Computed values

crystal  space group  method  K_0 [GPa]  expt.
Dy5Se7  C2/m  r²SCAN+rVV10  74  -
Mg14ZnAl  P-6m2  DFT (r2SCAN)  43  -
Hf₅Hg₃  P4/mmm  DFT (r2SCAN)  121  -
CrIn₃₁Sn₁₆Se₁₆  P2  r²SCAN+rVV10  41  -
Ta₃W₂  I4/mmm  DFT (PBEsol)  248  Ta0.6W0.4 (alloy, Im-3m): bulk modulus = 237.9 GPa (298 K, ultrasonic pulse superposition)
NiGa₇Al₈Sb₁₆  P1  DFT (PBEsol)  53  -
ScHf₂Sb  Cmcm  r²SCAN+rVV10  96  -
Ag₂HfS₃  Cmce  DFT (r2SCAN)  77  -
BaThTe4  C2/m  r²SCAN+rVV10  41  -
K2U3Te4O18  P-1  r²SCAN+rVV10  49  -
orthoferrite TmFeO₃  -  r²SCAN+U  200  -
Y2Au3Al5  Ibam  DFT (r2SCAN)  107  -
Al12Si  Im-3  DFT (r2SCAN)  80  -
ordered Mg₀.₅Zn₀.₅Se  P4̄m2  r²SCAN+rVV10  58  -
Hf₅NiSn₃  P6₃/mcm  DFT-LDA  137  -
Y₃In₅  Cmcm  DFT (r2SCAN)  63  -